Simulation summary

Task: estimate the PBE result for TaNbCo4 in F-43m.
Answer: net magnetization 0.16 Bohr magnetons per atom

Task: estimate the MEAM (force field) result for rhombohedral Co₂Cu₃ in R3̄m (biaxially strained by +1% in the (0001) plane).
Answer: volume per atom 11.8 Å³ per atom

Task: estimate the PBE result for Li3AgO3 in P42/mnm.
Answer: minimum optical phonon frequency ω_min at the Γ point (imaginary modes negative) 88.81 cm-1, ⟨ε∞⟩ 5.222 and long-wavelength refractive index n∞ averaged over polarisation directions 2.285

Task: estimate the PBE+D3 result for Sb2Te3 in R-3m (at 1 GPa).
Answer: minimum optical phonon frequency ω_min at the Γ point (imaginary modes negative) 54.52 cm-1

Q: What does LDA give for tetragonal Ti₂CS₂ in I4/mmm?
A: The density of electronic states g(E) within roughly 0.2 eV on either side of the Fermi level is 0.338 states/eV per atom.

Task: estimate the PBE result for Ge3Sn in Cm.
Answer: compression modulus 51 GPa

Task: estimate the PBEsol result for a sheet of SnS2.
Answer: mean NN distance 2.606 Å, vertical height h between the lowest and highest atoms 3.208 Å, a-axis length 3.557 Å and average Sn-site bond length (6 nearest neighbors) 2.606 Å

Task: estimate the SCAN result for rhombohedral Co₈Ge₅Si₃ in R3 (sheared by +2.25% between the [0001] and [11̄00] axes).
Answer: density of electronic states g(E) within roughly 0.4 eV on either side of the Fermi level 0.437 states/eV per atom

Task: estimate the LDA result for monoclinic CoMg₃O₄ in Pm (remark: doubtful).
Answer: electron band mass 0.48 m_e

Q: What does PBE give for LiPt in Pm-3m?
A: The density of electronic states g(E) within roughly 0.2 eV on either side of the Fermi level is 0.357 states/eV per atom.

Task: estimate the PBEsol result for trigonal Sn₃Si in P3m1 (-0.75% uniaxial strain parallel to [0001]).
Answer: a-axis length 4.415 Å, c 7.249 Å, density 5.215 g/cm³, mean NN distance 2.655 Å, minimum distance from Si to its nearest neighbors 2.598 Å and maximum distance from Si to its first-shell neighbors 2.664 Å

Q: What does PBEsol give for trigonal Cd₆S₂Se₃Te in P3m1?
A: The second-order elastic constant C44 is 12.64 GPa, the Poisson's ratio from the Hill-averaged bulk and shear moduli is 0.373, the longitudinal sound velocity vl (polycrystalline) is 3.612 km/s, the polycrystalline transverse sound velocity is 1.624 km/s and the elastic Debye temperature θD is 179.6 K.

Task: estimate the HSE06 result for a sheet of Zn₃CdBr₈.
Answer: ionization energy 7.88 eV

Task: estimate the PBEsol result for Sn3SiO8 in C2/m.
Answer: electron band mass 0.22 m_e

Task: estimate the PBE result for tetragonal InGaAl₂N₄ in I4̄ (at 10 GPa).
Answer: theoretical smallest valence-to-conduction band gap at the same k-point 2.401 eV

Task: estimate the PET-MAD-S 1.6 (machine-learned potential) result for trigonal Ga₂BAs₃ in P3m1 (biaxially strained by +3.6% in the (101̄0) plane).
Answer: volume per atom 20.7 Å³ per atom

Q: What does r²SCAN+D4 give for cubic LAO in Pm3̄m (ε_biax = +1.6% in the (001) plane, all other strains zero) (remark: doubtful)?
A: The reciprocal of the direction-averaged inverse hole effective mass is 0.916 m_e.

Q: What does PBE give for GaAlBN3 in P3m1 (at 3 GPa)?
A: The a-axis length is 2.978 Å, the c is 14.62 Å, the density is 4.426 g/cm³, the mean NN distance is 1.735 Å, the minimum distance from N to its nearest neighbors is 1.512 Å and the maximum distance from N to its first-shell neighbors is 1.952 Å.

Q: What does rSCAN give for TaNbO5 in P1 (P1 order with 33% unlike pairs) (remark: doubtful: it includes the strain energy of another functional's geometry)?
A: The formation enthalpy is -2.92 eV atom⁻¹.

Task: estimate the HSE06@PBE result for a sheet of W₂Se₃S.
Answer: theoretical smallest valence-to-conduction band gap at the same k-point 2.198 eV

Task: estimate the PBE result for monoclinic InGa₄AlAs₆ in Cm.
Answer: volume per atom 25.0 Å³ per atom

Q: What does LDA give for h-boron nitride in P6₃/mmc (uniaxial ε_[0001] = +1.5%, ε⊥ = 0)?
A: The electron band mass is 0.53 m_e.

Q: What does revPBE give for trigonal Ti₃W₃Al₂C₄ in P3m1?
A: The theoretical VBM–CBM gap is 0.00 eV.

Task: estimate the revPBE+D3(BJ) result for rutile MgF2 in P42/mnm.
Answer: volume per atom 11.5 Å³ per atom
Measurements on it find a volume of 10.88 Å³/atom (diffraction).

Task: estimate the r2SCAN result for hexagonal RbAlSiO₄ in P6₃.
Answer: electron band mass 0.47 m_e

Task: estimate the PBE result for trigonal magnesium tin nitride (MgSnN₂) in P3m1 (biaxially strained by +0.8% in the (112̄0) plane).
Answer: volume per atom 14.6 Å³ per atom

Q: What does PBEsol give for CrVCN in Cm (remark: not the ground state)?
A: The volume per atom is 8.5 Å³ per atom.

Q: What does PBE+D3(BJ) give for 1T-tin(IV) selenide in P3̄m1 (-1.5% uniaxial strain parallel to [11̄00])?
A: The average transverse strain is 0.479 %.

Task: estimate the LDA result for Rb2TaNbO6 in P4/mmm.
Answer: minimum optical phonon frequency ω_min at the Γ point (imaginary modes negative) -183.3 cm-1

Task: estimate the PBE result for trigonal TiHf₂S₆ in P3̄m1 (remark: doubtful: it includes the strain energy of another functional's geometry).
Answer: formation enthalpy -1.53 eV atom⁻¹

Task: estimate the PBE result for tetragonal RuCoNi₂Si₈ in P4mm (biaxially strained by +0.5% in the (001) plane).
Answer: a-axis length 3.855 Å, c 11.05 Å, density 5.077 g/cm³, mean NN distance 2.343 Å, minimum distance from Si to its nearest neighbors 2.300 Å and maximum distance from Si to its first-shell neighbors 3.030 Å

Task: estimate the PBE+D3(BJ) result for rhombohedral LiInPCl in R3m.
Answer: density 3.521 g/cm³, mean NN distance 2.472 Å, a-axis length 4.029 Å, c 18.94 Å and average Cl-site bond length (3 nearest neighbors) 2.469 Å